{"compound": "ruthenium niobium oxide RuNbO4", "space_group": "No. 65", "method": "DFT (LDA)", "magnetic moment per atom [μB per atom]": 0.00}
{"compound": "Al8N5P3", "space_group": "No. 156", "method": "PET-OMat-S (machine-learned potential)", "lowest optical phonon frequency at Γ (imaginary shown as negative) [cm-1]": 41.78}
{"compound": "magnesium cadmium zinc oxide MgCdZnO3", "space_group": "No. 156", "system": "uniaxial strain ∥ [1-100]: +0.75%", "method": "DFT-PBE", "lowest optical phonon frequency at Γ (imaginary shown as negative) [cm-1]": 93.56}
{"compound": "zirconium titanium nitride ZrTi4N5", "space_group": "No. 87", "system": "uniaxial strain ∥ [100]: -3%", "method": "DFT-PBEsol", "average volume per atom [A^3/atom]": 9.7}
{"compound": "Al8C3Ge3", "space_group": "C2/m", "method": "SevenNet-0 (machine-learned potential)", "remark": "doubtful: it relaxed to a cell whose proportions differ from the given one's by over 8%", "lowest optical phonon frequency at Γ (imaginary shown as negative) [cm-1]": 38.83}
{"compound": "NaTlZn2F6", "space_group": "Pmm2", "system": "at 5 GPa", "method": "HSE06@PBE", "computed lowest direct band-gap energy E_dir [eV]": 5.615}
{"compound": "Zr3Ge3N8", "space_group": "No. 146", "system": "+1% (0001) biaxial strain", "method": "DFT (r2SCAN)", "average volume per atom [A^3/atom]": 13.0}
{"compound": "hexagonal close-packed zirconium", "system": "uniaxial strain ∥ [0001]: -0.5%", "method": "DFT-PBE", "DOS within ~0.2 eV of EF [states/eV per atom]": 1.018, "average Fermi velocity [10⁵ m/s]": 2.887, "elastic strain energy [meV/atom]": 0.266, "uniaxial stress (tension positive) [GPa]": -0.579}
{"compound": "titanium molybdenum nitride TiMoN2", "space_group": "No. 187", "method": "DFT (r2SCAN)", "lowest optical phonon frequency at Γ (imaginary shown as negative) [cm-1]": 107.8}
{"compound": "TaNbP2", "space_group": "Imm2", "system": "+3% biaxial strain in the (100) plane, other dimensions held", "method": "DFT-PBEsol", "elastic strain energy [meV/atom]": 37.43, "⟨σ∥⟩ (tension positive) [GPa]": 12.26}
{"compound": "Co-åkermanite (Ca2CoSi2O7)", "method": "DFT (r2SCAN)", "magnetic moment per atom [μB per atom]": 0.00}
{"compound": "SbB5N6", "space_group": "No. 156", "method": "MACE-MPA-0 (machine-learned potential)", "average volume per atom [A^3/atom]": 7.3}
{"compound": "WGeSi", "space_group": "I4mm", "system": "-3% biaxial strain in the (001) plane", "method": "DFT-PBE", "DOS within ~0.2 eV of EF [states/eV per atom]": 0.214, "average Fermi velocity [10⁵ m/s]": 4.949, "elastic strain energy [meV/atom]": 39.69, "⟨σ∥⟩ (tension positive) [GPa]": -15.15}
{"compound": "Zr3GeO8", "space_group": "No. 115", "experimental value": "Zr3GeO8 (I-42m): volume 10.91 Å³/atom (diffraction)", "method": "rigid-ion Morse (force field)", "remark": "doubtful", "average volume per atom [A^3/atom]": 10.6}
{"compound": "intermetallic Li4Sr", "space_group": "No. 194", "system": "+2.4% strain along [0001], no Poisson relaxation", "method": "WC", "DOS within ~0.4 eV of EF [states/eV per atom]": 0.619}
{"compound": "MnTa", "space_group": "Cmmm", "method": "RPBE", "magnetic moment per atom [μB per atom]": 0.27}